First-principles data

1. delta′-dititanium nitride, As incorporated on the Ti sublattice, 1 of 20 replaced: vdW-DF2 average DOS within approximately ±0.4 eV of the Fermi level 0.596 states/eV per atom
2. Al2 Ni1 Pt1 (Fm$\bar{3}$m, cubic): DFT-HSE06 average DOS within approximately ±0.2 eV of the Fermi level 0.292 states/eV per atom, mean Fermi velocity ⟨v$_F$⟩ 10.50 10⁵ m/s
3. Gd1 Li1 O2 (Pnma, orthorhombic), (001) facet, slab thickness = 7.9 Å: HSEsol E$_{vac}$ − E$_{CBM}$ 2.04 eV
4. Au1 In1 Sb1 (P3m1, trigonal): HSEsol calculated E$_{gap}$ 0.00 eV
5. rock-salt InSe (Fm-3m), (001) surface, 17.4 Å film: vdW-DF-cx average DOS within approximately ±0.2 eV of the Fermi level 0.440 states/eV per atom
6. YAuGe (Cmc21): DFT-r2SCAN Hill-averaged shear modulus G$_H$ 49.15 GPa, polycrystalline Young's modulus (Hill) 126.8 GPa, polycrystalline Poisson's ratio ν (Hill average) 0.289, longitudinal wave velocity of the polycrystalline aggregate 4.182 km s⁻¹, polycrystalline transverse sound velocity 2.277 km s⁻¹, Debye temperature from elastic constants 274.4 K [measured: YAuGe (P63mc): Debye temperature = 289 K (calorimetric, T^3 term of the low-temperature specific heat)]
7. Al1 Co3 (P$\bar{6}$m2, hexagonal), (11$\bar{2}$0) facet, slab thickness = 5.1 Å: PET-OMat-S (machine-learned potential) surface energy σ 2.04 J m⁻²
8. Al4 Mn1 Pt2 (R$\bar{3}$m, rhombohedral), neutral Al interstitial, 28-site supercell: DFT-r2SCAN maximum host-atom displacement Δr$_{max}$ 0.233 angstrom
9. wurtz-stannite Cu$_2$CdSiSe$_4$, Hg incorporated on the Cd sublattice, 1 of 4 replaced: DFT-HSE06 (remark: doubtful: it includes the strain energy of another functional's geometry) substitution energy 0.89 eV
10. Cd1 Mg1 S3 Zn1 (Imm2, orthorhombic): DFT-PBEsol lattice parameter a 3.954 angstrom, lattice parameter b 3.959 angstrom, unit-cell parameter c 16.93 angstrom, density ρ 3.737 g/cm³, mean distance to the closest neighbouring atom 2.403 angstrom, average distance d$_{avg}$ from S to the 4 nearest atoms 2.432 angstrom
11. Cu4 Ga1 Y1 (Cmmm, orthorhombic), Zn incorporated on the Ga sublattice, 1 of 6 replaced: BLYP (remark: doubtful: it includes the strain energy of another functional's geometry) substitution energy -0.09 eV
12. Mn1 Mo1 O6 Te1, two-dimensional crystal: r2SCAN+rVV10 E$_{vac}$ − E$_{CBM}$ 4.79 eV
13. Ga6As5Sb (Pmm2), Si substituting for As (site 2 of 3), 1 in 20: DFT-r2SCAN (remark: doubtful) substitution energy 1.30 eV
14. Nb1 Ta8 (I4/mmm, tetragonal), (110) facet, slab thickness = 20.9 Å: r2SCAN+SOC work function 4.85 eV
15. RhNiCuZn (F-43m): PBEsol+SOC calculated E$_{gap}$ 0.00 eV
16. PdTe (R-3m), Se substituting for Te, 1 in 14: SOGGA (remark: doubtful: it includes the strain energy of another functional's geometry) substitution energy 0.17 eV
17. RhCo3Pt (R3m): DFT-PBEsol volume per atom 12.3 Å³ per atom
18. TaNbW2 (P4/mmm), (110) surface, 11.3 Å film: PET-OMAD-S (machine-learned potential) surface energy σ 2.97 J m⁻²
19. As2 Ga2 In1 Sb1 (Imm2, orthorhombic), (100) facet, slab thickness = 4.2 Å: DFT (LDA) ionization potential 5.14 eV
20. Al3 Nb2 Rh1 (P6$_3$/mmc, hexagonal), neutral Nb antisite on the Al site, 36-site supercell: r2SCAN+D3(BJ)-ATM average DOS within approximately ±0.4 eV of the Fermi level 0.540 states/eV per atom
21. Au1 Ba1 Mg1 Zn1 (R3m, rhombohedral), neutral Mg-site vacancy, relative to the pure elements, supercell of 32 atoms: DFT-r2SCAN energy of formation 1.03 eV
22. ZrFeRhGa (F-43m), neutral Zr-on-Ga antisite, 32-atom cell: mBEEF average DOS within approximately ±0.4 eV of the Fermi level 0.528 states/eV per atom
23. Zr3Fe2Cu2P4 (P-3m1), Ta substituting for Zr (next to 6 Cu and 6 P), 1 in 9: SOGGA11 substitution energy 2.32 eV
24. Sn3Ge12Si (P3m1): DFT-r2SCAN lattice parameter a 4.115 angstrom, unit-cell parameter c 27.10 angstrom